[MACE-MPA-0 (machine-learned potential)] RuSrBaO4 (I4mm): shear modulus (Hill average) = 40.51 GPa, Young's modulus (Hill average) = 107.5 GPa, elastic constant C11 = 145.2 GPa, elastic constant C12 = 78.59 GPa, elastic constant C13 = 77.89 GPa, elastic constant C33 = 172.5 GPa
[HSE06@PBE] antifluorite Rb2S (Fm-3m), (111) surface, 9.0 Å film: theoretical smallest direct gap = 2.804 eV
[GGA-PBEsol] Cr4MgCoO8 (F-43m), substitutional N on the O site (next to 1 Co and 3 Cr), 12.5% N (remark: not the ground state; doubtful: the cell isn't fully relaxed): theoretical gap between filled and empty levels = 0.000 eV
[GGA-PBEsol] zinc-blende ZnS (F-43m), (110) slab, 7.6 Å film: ionization energy = 6.05 eV; vs measured: ionisation energy = 7.5 eV ((110) face, photoemission)
[r²SCAN] Ge3C (R3m), neutral Ge-on-C antisite, 28-atom cell, Ge-rich: defect formation energy = 0.32 eV
[optB88-vdW] MoTiSe4 (P-6m2): density of states within about 0.4 eV of the Fermi level = 0.316 states/eV per atom
[r²SCAN] CoFeB2 (Pmn21), neutral Co-on-Fe antisite, 32-atom cell, from the pure elements (remark: doubtful: it includes the strain energy of another functional's geometry): defect formation energy = -0.12 eV
[PBE+D3] SnCdS2 (R3m), atomically thin sheet, 3 layers (remark: doubtful): work function = 4.33 eV
[HSEsol] BiSbSe2I2 (P21/m), sheet, 2 layers: theoretical smallest direct gap = 2.005 eV
[MACE-MPA-0 (machine-learned potential)] Ni2IrCoSi8 (R-3m): energy of formation = -0.43 eV/atom
[revPBE] SiGeO4 (Cmmm), (100) surface, 6.1 Å film (remark: doubtful: it includes the strain energy of another functional's geometry): surface energy = 0.70 J/m2
[LDA] elemental tantalum, film with its surfaces parallel to the (111) planes, about 13 Å thick, with Au for the outermost Ta: work function = 5.00 eV
[GGA-PBE] ZnLi2Ge (F-43m), (110) slab, 10.8 Å film: work function = 3.30 eV
[r²SCAN] In2B3N5 (Imm2), C substituting for N (site 1 of 3), 10% C: lattice constant a = 2.847 Å, lattice constant b = 14.27 Å, lattice constant c = 4.459 Å, mean distance from the doped site to its 3 nearest neighbours = 1.703 Å, change in volume per atom = 0.650 %
[GGA-PBEsol] ordered Cs0.5Rb0.5 (P21/m), (010) slab, 8.4 Å film: surface energy = 0.08 J/m2
[GGA-PBEsol] ordered Zr0.4Ti0.6N (R-3m), substitutional Hf on the Zr site, 1 in 8: substitution energy = 0.02 eV
[GGA-PBE] Al6Co (C2/m), (100) slab, 8.6 Å film: theoretical band gap = 0.00 eV
[r²SCAN] YScAl4N6 (Cm): volume = 10.1 Å³/atom
[GGA-PBEsol] MoNbB4 (P6/mmm), (11-20) slab, 6.2 Å film: mean distance to the nearest neighbour = 1.944 Å, distance between the film's outermost nuclei = 4.637 Å, shortest distance between two atoms = 1.713 Å
[GGA-PBEsol] SnGe2SeTe2 (Cm): volume = 26.2 Å³/atom
[GGA-PBEsol] PdTiSi2 (P21/m), (010) slab, 5.3 Å film: surface energy = 1.58 J/m2
[GGA-PBEsol] Fe2C (Pnnm): volume = 9.1 Å³/atom
[GGA-PBE] Ge5Si3 (P3m1), neutral Ge-on-Si antisite (site 3 of 3), 32-atom cell, Si-rich: defect formation energy = -0.09 eV
[GGA-PBE] diamond cubic elemental silicon, (001) slab, 8.2 Å film, hydrogen-capped (remark: doubtful: it includes the strain energy of another functional's geometry): surface energy relative to the bulk and H2 molecules = 0.498 J/m²
[r²SCAN] Hf8N5 (P-4m2), substitutional C on the N site (site 3 of 4), 1 in 10: density of states within about 0.4 eV of the Fermi level = 0.412 states/eV per atom
[PBE+D3(BJ)] niobium(IV) sulfide (P63/mmc), atomically thin sheet, 1 layer: work function = 6.07 eV
[r²SCAN] WTa (Cmmm), (100) slab, 6.5 Å film (remark: doubtful: it includes the strain energy of another functional's geometry): surface energy = 3.77 J/m2
[GGA-PBEsol] ordered AlP0.5Sb0.5 (P3m1): volume = 24.5 Å³/atom
[PW91] RbCsB2C14 (Imm2): hole mass (harmonic mean over directions) = 0.101 m_e
[GGA-PBE] Sc2YN3 (Cmcm), (001) slab, 9.3 Å film: electron affinity = 3.01 eV
[GGA-PBEsol] GaIn5Te2Se4, atomically thin sheet: mean electron mass = 0.17 m_e
[GGA-PBEsol] Sn3HfSe8 (P-3m1), atomically thin sheet, 3 layers: ionization energy = 5.98 eV